Simulation summary

CoPt4 (space group I4/mmm, tetragonal) | r2SCAN | largest atomic moment 2.27 μB | magnetisation 0.54 T | size of the spin polarisation at Fermi level 38 % | lead of parallel spins over the best other order 7 meV per magnetic atom
Ni15RhGe4 (space group P4/mmm) | r2SCAN (remark: the magnetic order is undecided) | largest atomic moment 0.97 μB | magnetisation 0.27 T | size of the spin polarisation at Fermi level 59 % | lead of parallel spins over the best other order 1 meV per magnetic atom
CaLaFeSnO6 (space group P21, monoclinic) | r2SCAN+U | largest atomic moment 3.97 μB | magnetisation 0.00 T | lead of parallel spins over the best other order -19 meV per magnetic atom
Co3Ga2Ge (space group Cmmm) | r2SCAN | largest atomic moment 0.76 μB | magnetisation 0.32 T | size of the spin polarisation at Fermi level 24 % | lead of parallel spins over the best other order 18 meV per magnetic atom
Co (space group Fm-3m) | OFR2 | largest atomic moment 1.77 μB | magnetisation 1.88 T | size of the spin polarisation at Fermi level 73 % | lead of parallel spins over the best other order 205 meV per magnetic atom; vs measured: saturation magnetisation 1.759 T (γ); Co (cubic close-packed (fcc), nanocrystalline, Fm-3m): ordered moment 1.8 μB (film, 21.6 nm, for Co, 300 K, SQUID magnetometry)
Fe4CoSn (space group P4/mmm, tetragonal) | r2SCAN | largest atomic moment 2.93 μB | magnetisation 0.00 T | size of the spin polarisation at Fermi level 0.00 % | lead of parallel spins over the best other order -6 meV per magnetic atom
ScMoO4 (space group Pbcn, orthorhombic) | r2SCAN0 (remark: the magnetic order is undecided) | largest atomic moment 0.51 μB | magnetisation 0.00 T | lead of parallel spins over the best other order -1 meV per magnetic atom
NiGeO3 (space group R-3, rhombohedral) | r2SCAN+U | largest atomic moment 1.70 μB | magnetisation 0.00 T | lead of parallel spins over the best other order -3 meV per magnetic atom
Fe21O23 (space group P1, triclinic) | r2SCAN+U | largest atomic moment 3.94 μB | magnetisation 0.00 T | lead of parallel spins over the best other order -45 meV per magnetic atom
Fe5Ni (space group P-3m1, trigonal) | r2SCAN | largest atomic moment 2.96 μB | magnetisation 2.44 T | size of the spin polarisation at Fermi level 34 % | lead of parallel spins over the best other order 210 meV per magnetic atom
TaCo3 (space group R-3m, rhombohedral) | r2SCAN | largest atomic moment 0.99 μB | magnetisation 0.46 T | size of the spin polarisation at Fermi level 91 % | lead of parallel spins over the best other order 14 meV per magnetic atom
AgMn(PO4)2 (space group C2/m, monoclinic) | r2SCAN+U | largest atomic moment 2.60 μB | magnetisation 0.00 T | lead of parallel spins over the best other order -34 meV per magnetic atom
Fe5Al6 (space group I4/mmm, tetragonal) | r2SCAN | largest atomic moment 2.23 μB | magnetisation 0.00 T | size of the spin polarisation at Fermi level 0.00 % | lead of parallel spins over the best other order -62 meV per magnetic atom
Cu2Mg(PO4)2 (space group P1, triclinic) | r2SCAN+U+rVV10 | largest atomic moment 0.76 μB | magnetisation 0.00 T | lead of parallel spins over the best other order -4 meV per magnetic atom
CsCo3O6 (space group C2/m, monoclinic) | r2SCAN | largest atomic moment 0.89 μB | magnetisation 0.00 T | lead of parallel spins over the best other order -30 meV per magnetic atom
pyrochlore Y2Mn2O7 | r2SCAN | largest atomic moment 2.58 μB | magnetisation 0.58 T | lead of parallel spins over the best other order 1 meV per magnetic atom; vs measured: saturation moment per atom 0.4818 μB (powder, 5 K, magnetization versus field)